At the PBEsol level, LuRh2PtB in P4/mmm shows a volume per atom of 14.3 A^3/atom.

At the LDA level, In2Al3AsP4 in R3m shows a volume per atom of 22.3 A^3/atom.

According to OFR2, W2Ti3C5 in P-6m2 has an electronic density of states near the Fermi level (within about 0.2 eV) of 0.570 states/eV per atom, a spin polarisation near the Fermi level of 25.49 % and a largest on-site spin moment of 0.311 Bohr magnetons.

At the r2SCAN+D3(BJ) level, BaSeSO6 in R3 shows a compression modulus of 7 GPa.

At the sX-LDA level, L12 Pt3In in Pm-3m shows an electronic density of states near the Fermi level (within about 0.2 eV) of 0.542 states/eV per atom and an average vF of 5.594 10⁵ m/s.

At the r2SCAN+D3(BJ) level, LiZrIrSn in F-43m shows an effective mass of electrons of 0.53 m_e.

According to PBEsol, CsPbSb in R3m has a θD from elastic constants of 122.4 K.

At the r2SCAN+rVV10+SOC level, NaLiPbGeS4 in I-4 shows a volume per atom of 21.7 A^3/atom.

According to LDA, MgScZr in P3m1 (remark: doubtful) has an average vF of 2.030 10⁵ m/s.

As measured, AuSn4 (Aea2) has a formation enthalpy of -0.0819 eV per atom (by solution calorimetry). At the OFR2 level, eta-AuSn4 in Ccce shows a formation energy of -0.03 eV per atom.

At the M11 level, K2CdO2 in I4/mmm shows a theoretical Eg of 8.01 eV.

According to PBEsol, CaCu5Si in P4/mmm has a formation energy of 0.13 eV per atom.

At the PBEsol level, Ga2Al5P4As3 in R3m shows an effective mass of electrons of 0.34 m_e.

At the MACE-MPA-0 (machine-learned potential) level, HfNiSi in I4/mmm (remark: without LO-TO splitting) shows a highest Γ-point phonon frequency of 331 cm^-1.

At the LDA level, Cu2HgSnS2TeSe in Cm shows an electronic density of states near the Fermi level (within about 0.4 eV) of 0.164 states/eV per atom.

At the GAM level, TaVSn2 in Imm2 (remark: doubtful: it includes the strain energy of another functional's geometry) shows a ΔE_mix vs. P6/mmm VSn and P6/mmm TaSn of 25.67 meV per atom.

At the r2SCAN level, Li3CrMo2O6 in C2/m (remark: not the ground state; doubtful) shows a largest on-site spin moment of 2.294 Bohr magnetons.

At the PBEsol level, BaCuAgO2 in C2/c shows a longitudinal sound speed in the polycrystalline material of 3.860 km s⁻¹, a transverse sound velocity vt of the polycrystalline aggregate of 1.792 km s⁻¹ and a θD from elastic constants of 233.8 K.

At the SOGGA level, Nb3B2 in P4/mbm (on the lattice of V3B2) shows an electronic density of states near the Fermi level (within about 0.2 eV) of 0.228 states/eV per atom.

According to LDA, AlCoRuNi in Pmmm has an electronic density of states near the Fermi level (within about 0.2 eV) of 1.209 states/eV per atom, an average vF of 2.097 10⁵ m/s, a spin polarisation near the Fermi level of -39.51 % and a largest on-site spin moment of 1.513 Bohr magnetons.

At the r2SCAN level, NbO in Pm-3m (+1% biaxial strain in the (110) plane) (remark: without LO-TO splitting) shows a highest Γ-point phonon frequency of 485 cm^-1.

At the r2SCAN level, CsK2AsO4 in I-42m (at 10 GPa) shows a volume per atom of 16.8 A^3/atom.

According to r2SCAN, CdSiN2 in I-42d (-1.5% biaxial strain in the (001) plane) has a lattice strain perpendicular to the (001) planes of 2.043 %.

At the r2SCAN+SOC level, Pt2PdZn4 in I4/mmm shows a formation energy of -0.51 eV per atom.